{"compound": "MgZn2Se3", "space_group": "#119", "system": "under biaxial strain of -2% in the (001) plane", "method": "GGA-PBEsol", "theoretical band gap [eV]": 1.57}
{"compound": "BaPtO3", "space_group": "P63mc", "method": "GW (G0W0 from r²SCAN)", "theoretical band gap [eV]": 3.84}
{"compound": "Zn2MgAl2", "space_group": "#139", "method": "PET-MAD-S 1.6 (machine-learned potential)", "remark": "without LO-TO splitting", "highest zone-center phonon frequency [cm-1]": 337}
{"compound": "VRuPtAu", "space_group": "Pmmm", "system": "+3% biaxial strain in the (100) plane", "method": "MACE-MPA-0 (machine-learned potential)", "remark": "without LO-TO splitting", "highest zone-center phonon frequency [cm-1]": 196}
{"compound": "Hf3Pt2SSe9", "space_group": "#156", "system": "+0.5% strain applied along the [1-100] axis", "method": "rVV10", "remark": "without LO-TO splitting", "highest zone-center phonon frequency [cm-1]": 284}
{"compound": "LaPt3Ga4", "space_group": "#123", "method": "PET-OMAD-S (machine-learned potential)", "bulk modulus [GPa]": 117}
{"compound": "WMoPt4", "space_group": "#123", "method": "TPSS", "density of states within about 0.2 eV of the Fermi level [states/eV per atom]": 0.707}
{"compound": "ScBi5Ga2O2", "space_group": "#139", "method": "r²SCAN", "remark": "doubtful: the cell and its end members may not have kept one structure", "energy of mixing from Sc3GaO and Bi3GaO in the Pm-3m structure [meV/atom]": -89.94}
{"compound": "SrSnO3", "space_group": "#12", "system": "using the CaSnO3 cell parameters", "method": "r²SCAN", "mean distance to the nearest neighbour [Å]": 2.054, "mean distance from the Sr site to its 6 nearest neighbours [Å]": 2.458}
{"compound": "Sc2AlN3", "space_group": "C2/m", "method": "r²SCAN", "lowest optical phonon at the zone centre (negative if imaginary) [cm⁻¹]": 89.28}
{"compound": "BeZnS2", "space_group": "#115", "method": "SCAN", "hole mass (harmonic mean over directions) [m_e]": 0.458}
{"compound": "BiNbO4", "space_group": "#36", "method": "HSE", "theoretical smallest direct gap [eV]": 3.922, "experiment": "BiNbO4 (P-1): band gap = 3.36 eV (powder, diffuse reflectance)"}
{"compound": "CrO2", "space_group": "#205", "method": "HISS", "volume [Å³/atom]": 8.9, "experiment": "CrO2 (P42/mnm): volume = 9.50 Å³/atom (diffraction)"}
{"compound": "In5P3AsSb", "space_group": "#8", "method": "r²SCAN", "lowest optical phonon at the zone centre (negative if imaginary) [cm⁻¹]": 43.44}
{"compound": "RuGe2", "space_group": "C2/m", "system": "-0.5% uniaxial strain along [100]", "method": "BLYP", "volume [Å³/atom]": 17.1}
{"compound": "Ba2AgCuS4", "space_group": "C2/m", "system": "on the lattice of Sr2AgCuS4", "method": "PET-OMAD-S (machine-learned potential)", "remark": "without LO-TO splitting", "highest zone-center phonon frequency [cm-1]": 411}
{"compound": "CaMg2Se3", "space_group": "#71", "method": "MACE-MPA-0 (machine-learned potential)", "lowest optical phonon at the zone centre (negative if imaginary) [cm⁻¹]": 75.42}
{"compound": "YZr5Al4", "space_group": "P4/mmm", "method": "PET-OMat-S (machine-learned potential)", "shear modulus (Hill average) [GPa]": 41.47, "Young's modulus (Hill average) [GPa]": 107.3, "elastic constant C11 [GPa]": 126.8, "elastic constant C12 [GPa]": 67.21, "elastic constant C13 [GPa]": 62.53, "elastic constant C33 [GPa]": 140.6}
{"compound": "NbGeAs", "space_group": "#129", "method": "MS0", "formation energy [eV/atom]": -0.52}
{"compound": "NaLuO2", "space_group": "P63/mmc", "system": "+1% uniaxial strain along [1-100]", "method": "r²SCAN+rVV10", "energy relative to the unstrained cell [meV/atom]": 0.959, "uniaxial stress, positive in tension [GPa]": 2.347}
{"compound": "BaSrMg2SiGe", "space_group": "#44", "method": "SCAN", "density of states within about 0.4 eV of the Fermi level [states/eV per atom]": 0.099}
{"compound": "MgScZr", "space_group": "#156", "method": "HSE12", "lowest optical phonon at the zone centre (negative if imaginary) [cm⁻¹]": 101.5}
{"compound": "CaAg2Ge2", "space_group": "#139", "system": "+2% strain along [110], no Poisson relaxation", "method": "GGA-PBEsol", "remark": "without LO-TO splitting", "highest zone-center phonon frequency [cm-1]": 251}
{"compound": "CoSb2", "space_group": "#140", "method": "HSE", "volume [Å³/atom]": 18.6}
{"compound": "Ru2PdAl3", "space_group": "#65", "method": "r²SCAN", "density of states within about 0.2 eV of the Fermi level [states/eV per atom]": 0.198, "Drude plasma energy (mean over directions) [eV]": 4.959, "resistivity times mean free path, ρλ (mean over directions) [10⁻¹⁶ Ω m²]": 16.37}
{"compound": "AgPt3", "space_group": "#47", "system": "using the RhPt3 cell parameters", "method": "r²SCAN", "density of states within about 0.2 eV of the Fermi level [states/eV per atom]": 1.182, "mean Fermi velocity [10⁵ m/s]": 3.152}
{"compound": "In2AlGaP2Sb2", "space_group": "#6", "method": "r²SCAN", "remark": "without LO-TO splitting", "highest zone-center phonon frequency [cm-1]": 362}
{"compound": "Sn3Si7", "space_group": "#119", "method": "MACE-MPA-0 (machine-learned potential)", "remark": "without LO-TO splitting", "highest zone-center phonon frequency [cm-1]": 398}
{"compound": "Ba2HgO2Br2", "space_group": "#12", "method": "r²SCAN", "remark": "doubtful", "hole mass (harmonic mean over directions) [m_e]": 3.008}
{"compound": "PbTi2SnO6", "space_group": "#38", "system": "under biaxial strain of +3.6% in the (001) plane", "method": "r²SCAN", "lowest optical phonon at the zone centre (negative if imaginary) [cm⁻¹]": 54.42, "mean electronic relative permittivity": 6.272, "long-wavelength refractive index (mean over directions)": 2.505}
{"compound": "Pt2Co3", "space_group": "#166", "method": "HSE", "density of states within about 0.2 eV of the Fermi level [states/eV per atom]": 0.517, "spin polarisation near the Fermi level [%]": -52.01, "largest spin moment on one atom [μB]": 2.316}
{"compound": "Al5P2As2Sb", "space_group": "#44", "system": "P = 2 GPa", "method": "GFN1-xTB (tight binding)", "volume [Å³/atom]": 21.6}